Simulation summary

* Be3 C1 S1 (#156), -1.2% biaxial strain in the (0001) plane, indexed on the ordered cell: PBE+D3(BJ) unit-cell parameter a 3.085 angstrom, unit cell dimension c 5.973 angstrom
* Ag2 Ge1 Li1 (#225), (110) face, thickness t = 6.8 Å: DFT (PBEsol) (remark: doubtful: it includes the strain energy of another functional's geometry) surface energy γ 0.89 J m⁻²
* Ge1 Li2 Pb1 S4 (#121), (100) face, thickness t = 13.0 Å: DFT (PBEsol) surface energy γ 0.42 J m⁻²
* Bi1 Li3 (#194), neutral vacant Bi site, 24-atom supercell: PBEsol+D3(BJ) (remark: doubtful: the moment doesn't fit the electron count, so bands are partly filled on this k-mesh) net spin magnetic moment per cell 0.777 μ_B, largest atomic spin magnetic moment 0.014 μ_B
* Se (#152): rev-vdW-DF2 electron effective mass m* 0.10 m_e
* Ga3AsSb2 (Imm2), (010) surface, 19.0 Å film: r2SCAN meta-GGA calculated electronic band gap 0.57 eV
* Cu1 Zr2 (#12), (110) face, thickness t = 6.0 Å: r²SCAN+D3(BJ)-ATM electronic DOS in a window of about ±0.2 eV centered on the Fermi energy 0.909 states/eV per atom
* Cu3 Sb1 Se4 (#121), (100) face, thickness t = 8.4 Å: WC calculated electronic band gap 0.00 eV [experiment: bulk Cu3 Sb1 Se4 (I-42m): band gap 0.31 eV (298 K)]
* Cd2 S1 Se1 (#166), (112̄0) face, thickness t = 4.0 Å: DFT (PBE) surface energy γ 0.30 J m⁻²
* Pt3 S2 Se4 (#12), isolated sheet, 1-layer-thick film: PBE+D3(BJ) electron affinity χ 4.36 eV
* hcp Ru, (101̄0) face, thickness t = 14.0 Å: DFT (PBEsol) ⟨dNN⟩ 2.611 angstrom, z_max − z_min of the slab's atomic positions 12.22 angstrom, minimum distance between any two atoms 2.592 angstrom
* Al1 Nb1 (#187): DFT (PBE) mean atomic volume 17.4 Å³/atom
* As1 B1, isolated sheet: DFT (PBE) ionisation energy 4.98 eV
* Br6 Mg2 Sn1 (#12), isolated sheet, 2L: PBE+D3(BJ) ionisation energy 6.23 eV
* MnFeNi (P3m1), (11-20) surface, 3.6 Å film: MEAM (force field) surface energy γ 1.94 J m⁻²
* orthorhombic GeS (Pnma), sheet, 1 layer: HSE06@PBE ionisation energy 5.45 eV [experiment: GeS (orthorhombic layered, Pnma): ionisation energy 5.74 eV (XPS)]
* WC-type VN (#187), (112̄0) face, thickness t = 9.5 Å: WC (remark: doubtful: it includes the strain energy of another functional's geometry) surface energy γ 3.82 J m⁻²
* Al2 N5 Sc3 (#12): DFT (PBEsol) mean atomic volume 10.1 Å³/atom
* Ba1 O6 Sr1 Ti1 Zr1 (#82), Y replacing Zr, 1-in-4 replacement: DFT (PBEsol) (remark: doubtful: the run may have ended in a false, metastable or unconverged electronic or spin state) calculated widest gap in the density of states around EF 2.546 eV
* Br2 N2 Nb1 Sc1 (#25), isolated sheet, 2L: PBE+D3(BJ) (remark: doubtful: the gap is so narrow that the bands may be crossed or inverted) calculated minimum direct band gap 0.034 eV
* rock-salt AgBr: HSE06@PBE calculated electronic band gap 1.95 eV [experiment: band gap 2.5 eV (powder, UV-vis diffuse reflectance)]
* A-type Lu2O3 (P-3m1): DFT (PBEsol) mean atomic volume 12.5 Å³/atom [experiment: Lu2O3 (I213): volume 14.02 Å³/atom (diffraction)]
* NbWN2Cl2 (Cm), sheet, 1 layer: DFT-LDA (remark: doubtful) work function 4.28 eV
* In2 Sb3 (#164): AM05 (remark: doubtful: it includes the strain energy of another functional's geometry) ΔHf 0.07 eV atom⁻¹
* Mo1 Se1 Te3 W1, isolated sheet: optB88-vdW ΔHf -0.17 eV atom⁻¹
* Ge1 Ni2 Si1 (#26), (110) face, thickness t = 8.7 Å: rev-vdW-DF2 work function 4.83 eV
* Al4 As3 P1 (#8), (010) face, thickness t = 8.0 Å: DFT (PBE) surface energy γ 0.73 J m⁻²
* In (#225), (111) face, thickness t = 8.3 Å: DFT (PBE) calculated electronic band gap 0.00 eV [experiment: bulk In (phase not stated): band gap 0 eV (a metal, no gap)]
* wurtzite MgTe (P63mc), (11-20) surface, 9.2 Å film: DFT (PBE) electron affinity χ 3.24 eV
* trigonal K₂GeF₆, (101̄0) face, thickness t = 9.7 Å: HSE06@PBE calculated minimum direct band gap 8.333 eV
* Al5 Cu1 Mo1 W1 (#123), neutral vacant Cu site, 32-atom supercell: r²SCAN+rVV10 electronic DOS in a window of about ±0.4 eV centered on the Fermi energy 0.155 states/eV per atom
* IrSbS (Pmn21): PET-OMAD-S (machine-learned potential) lowest zone-centre optic mode frequency (negative when imaginary) 93.55 1/cm